Simulation summary

At the r²SCAN level, Ga4AgNi [P4/mmm] shows a crystal density of 7.342 g/cm3, a ⟨dNN⟩ of 2.466 Å, a unit-cell edge length a of 4.011 Å, a c lattice constant of 6.263 Å and a ⟨d⟩ from the Ga site to its 9 NNs of 2.696 Å.
According to r²SCAN, SrCd3Al2 [P6/mmm] (on the lattice of SrAg3Al2) has a ⟨dNN⟩ of 2.816 Å and a ⟨d⟩ from the Cd site to its 8 NNs of 2.803 Å.
At the vdW-DF-C09 level, Co6N [P-31m] (nonmagnetic calculation) shows a calculated VBM–CBM gap of 0.0 eV.
At the DFT-LDA level, Nb3WAl2B2 [P3m1] shows a cell volume per atom of 14 Å3/atom.
According to r²SCAN, BeNaAs [P63/mmc] (+2% (10-10) biaxial strain) has a c lattice constant of 9.066 Å, a crystal density of 3.064 g/cm3, a ⟨dNN⟩ of 2.514 Å, a minimum first-shell coordination distance d_min of As of 2.200 Å, a largest As–ligand distance in the first coordination shell of 2.228 Å and a strain along the (10-10) plane normal of -0.514 %. In experiments on unstrained BeNaAs (Ni2In type, P63/mmc), the density is 3.16 g/cm³ (directly measured density). In experiments on unstrained BeNaAs (P63/mmc), a = 3.82, c = 8.948 Å (diffraction).
According to BLYP, CsYMnCl6 [P-31m] has a calculated VBM–CBM gap of 0.5 eV.
According to GGA-PBEsol, NbFe2Ni8 [C2/m] has a ΔEf of -0.1 eV atom⁻¹.
At the rev-vdW-DF2 level, SnZrHf2Se8 [C2/m] shows a calculated VBM–CBM gap of 0.0 eV.
According to DFT-LDA, Ca4Ni4Al [C2/m] (remark: doubtful: it includes the strain energy of another functional's geometry) has a ΔEf of -0.2 eV atom⁻¹.
At the PBE+U level, KYV2O7 [P4/mmm] shows a unit-cell edge length a of 3.698 Å and a c lattice constant of 10.58 Å.
According to SCAN+rVV10, GaAsS4 [I-4] has an electron band mass of 0.74 m_e.
At the r²SCAN level, ZnPb3S3Se [R3m] shows a ΔEf of -0.6 eV atom⁻¹.
According to r²SCAN, CoRu3NbTi3 [P4mm] has an electronic DOS in a window of about ±0.2 eV centered on the Fermi energy of 0.366 states/eV per atom, a spin polarisation of the electronic states near the Fermi level of 26.84 %, a maximum atom-resolved spin moment of 1.669 μB and a mL (most magnetic element) of 0.052 μB.
According to HLE17, GaAlCu2Se4 [I-4] has a strong-absorption onset (α = 10 μm⁻¹) of 2.308 eV, a reflectivity at 589 nm of 25.16 %, a refractive index at a wavelength of 589 nm of 2.995, a k at 589 nm of 0.215, a refractive index at a wavelength of 193 nm of 2.596 and a k at 193 nm of 1.433.
At the HSE level, TaAlPb2O6 [Fm-3m] shows a crystal density of 9.910 g/cm3, a ⟨dNN⟩ of 2.105 Å, a unit-cell edge length a of 7.838 Å and a ⟨d⟩ from the Pb site to its 12 NNs of 2.771 Å.
According to r²SCAN, La4Pd3Li [Pmm2] has an electronic DOS in a window of about ±0.2 eV centered on the Fermi energy of 0.863 states/eV per atom.
At the rMGGAC level, wurtzite ZnTe [P63mc] (uniaxial strain ∥ [11-20]: +2%, transverse dimensions constant) shows an electron band mass of 0.24 m_e. As measured, unstrained ZnTe (F-43m) has an electron mass of 0.124 m_e.
At the LDA (VWN) level, B19 TiAu [Pmma] (+1.5% uniaxial strain along [010], other dimensions held) shows an electronic DOS in a window of about ±0.2 eV centered on the Fermi energy of 1.206 states/eV per atom, an average electron speed at the Fermi level of 2.523 10⁵ m/s, a spin polarisation of the electronic states near the Fermi level of 4.76 % and a maximum atom-resolved spin moment of 0.432 μB. As measured, TiAu (Pmma) has an ordered moment of 0.15 μB (for Ti, at 2 K, by neutron diffraction, on a polycrystal).
According to GGA-PBEsol, ZnCd3Se4 [R3m] has a directionally averaged hole effective mass (harmonic mean) of 0.153 m_e, a shear modulus (VRH average) of 17.28 GPa, a Young's modulus (Voigt–Reuss–Hill average) of 46.86 GPa, a C11 of 79.95 GPa and a C12 of 40.88 GPa.
According to r²SCAN, NiZr2HfSi4 [Pm] has a ⟨d⟩ from the Zr site to its 9 NNs of 2.820 Å.
According to N12, CaAl2P2 [R-3m] has a cell volume per atom of 20 Å3/atom.
According to DFT-LDA, SnS2 [R-3m] has a cell volume per atom of 22 Å3/atom.
According to r²SCAN, CdRuBa2N [P4/mmm] (in the Ba2RuZnN lattice) has an electronic DOS in a window of about ±0.2 eV centered on the Fermi energy of 0.494 states/eV per atom, a shear modulus (VRH average) of 30.23 GPa, a Young's modulus (Voigt–Reuss–Hill average) of 78.76 GPa, a C11 of 109.5 GPa, a C12 of 14.90 GPa and a C13 of 35.02 GPa.
At the PBEsol+DMFT level, Y3Ru4Sb [R-3m] shows a largest screened d-shell local moment in the paramagnetic phase of 0.070 μB, a largest equal-time local magnetic moment of any d shell of 1.443 μB and a quasiparticle mass renormalization of 1.117.
According to vdW-DF3-opt1, AsNS2F6 [C2/m] (under an applied pressure of 8 GPa) has a cell volume per atom of 12 Å3/atom.
According to HSE, Nb6InGa [Pm-3] (+2.4% uniaxial strain along [111], other dimensions held) (remark: doubtful: the cells may differ in a second way, such as a distortion that only some of them made, so their differences needn't come from the stated change) has an electronic DOS in a window of about ±0.2 eV centered on the Fermi energy of 0.873 states/eV per atom.
According to r2SCANh, Mg2CdS2Te [Cmc21] (+4.5% biaxial strain in the (001) plane, other dimensions held) has a calculated VBM–CBM gap of 2.8 eV.
According to MACE-MPA-0 (machine-learned potential), CdScCsCl6 [P312] has a lowest optical-branch frequency at the BZ center (negative for an imaginary mode) of 43.01 cm⁻¹.
At the EAM (force field) level, Mo4Ti3 [I4/mmm] shows a cell volume per atom of 16 Å3/atom.
According to r²SCAN, Pt3Ru [P4/nmm] (under an applied pressure of 5 GPa) has an electronic DOS in a window of about ±0.2 eV centered on the Fermi energy of 1.217 states/eV per atom.
At the HSE level, Ta2Y3N5O2 [I4/mmm] (under an applied pressure of 15 GPa) shows a volume change of -5.813 %.
At the r²SCAN level, scheelite-type VYO4 [I41/a] (-3% [001] uniaxial strain) shows a calculated VBM–CBM gap of 3.1 eV. Measurements on unstrained VYO4 (I41/amd) find a band gap of 3.8 eV.